Computed values

SnSi4Ge2C (space group Cm), -3% biaxial strain in the (001) plane by LDA => volume 18.0 Å³/atom
HgCd2SeTe2 (space group Cm) by PET-MAD-S 1.6 (machine-learned potential) => incompressibility 41 GPa
GaN (space group P42/mnm) by HSE06 => theoretical bandgap energy 3.19 eV; vs measured: GaN (phase not stated): band gap = 3.5 eV (direct, at low temperature)
Al2AuAg (space group P4mm) by GAM (remark: doubtful: it relaxed to a cell whose proportions differ from the given one's by over 8%) => volume 16.8 Å³/atom
defect chalcopyrite Ga2MgSe4 by LDA => conduction-band effective mass 0.15 m_0
Zn4CuAg (space group C2/m) by PET-OMat-S (machine-learned potential) => incompressibility 91 GPa
SrRa2S3 (space group Immm) by r²SCAN => volume 33.4 Å³/atom
GaInNAs (space group R3m), -3% biaxial strain in the (0001) plane, other dimensions held by MACE-MPA-0 (machine-learned potential) => lowest zone-center optical phonon frequency (negative if imaginary) 31.96 1/cm
SnMn2ZnO6 (space group R3) by r²SCAN => net spin moment 0.80 μB/atom
cubic ZnO2, +0.5% biaxial strain in the (110) plane by HSE06 => theoretical bandgap energy 4.42 eV; vs measured: ZnO2 (Pa-3): band gap = 4.6 eV (nanostructure, optical absorption)
Ba3Sr4O7 (space group Immm), -3.6% uniaxial strain along [001] by SevenNet-0 (machine-learned potential) => volume 19.3 Å³/atom
TiZr2S3H3Br3 (space group Cm) by MACE-MPA-0+D3(BJ) (machine-learned potential) (remark: without LO-TO splitting) => highest phonon wavenumber at q = 0 (without LO–TO splitting) 1110 1/cm
AlCuSTe (space group I212121) by PBEsol => conduction-band effective mass 0.18 m_0
monoclinic As2Se3 (space group P21/c), -3% uniaxial strain along [001] by DSH => theoretical direct band gap 2.453 eV; vs measured: unstrained As2Se3 (phase not stated): smallest direct gap = 2.2 eV (single crystal, optical absorption and photoconduction)
In4CuPd (space group P4/mmm) by HSE06 => theoretical bandgap energy 0.00 eV
IrF3 (space group R-3c) by LDA => volume 11.1 Å³/atom; vs measured: volume = 12.13 Å³/atom (diffraction)
ordered HfS0.4Se1.2Te0.4 (space group P3m1) by vdW-DF3-opt1 => formation enthalpy -1.32 eV per atom
ZnMnSi (space group I4/mmm) by PBEsol => theoretical bandgap energy 0.00 eV
MnNb8 (space group I4/mmm) by SevenNet-0 (machine-learned potential) => VRH shear modulus G 22.54 GPa, VRH Young's modulus 64.88 GPa, c11 207.3 GPa, c12 154.4 GPa, c13 161.8 GPa, c33 226.8 GPa
TaLuSe4 (space group P2/c), -1% uniaxial strain along [010] by HSE06 => theoretical bandgap energy 1.16 eV
Zr3CN2 (space group Immm) by PET-OMat-S (machine-learned potential) => volume 12.4 Å³/atom
ordered Zn0.5Cd0.25Hg0.25S0.75Se0.25 (space group Pm) by LDA => theoretical bandgap energy 0.36 eV
Sn2Hf (space group I4/mcm) by PBEsol => lowest zone-center optical phonon frequency (negative if imaginary) 54.12 1/cm
ordered Li0.5Rb0.5NaS (space group P4mm) by SOGGA11 => volume 29.9 Å³/atom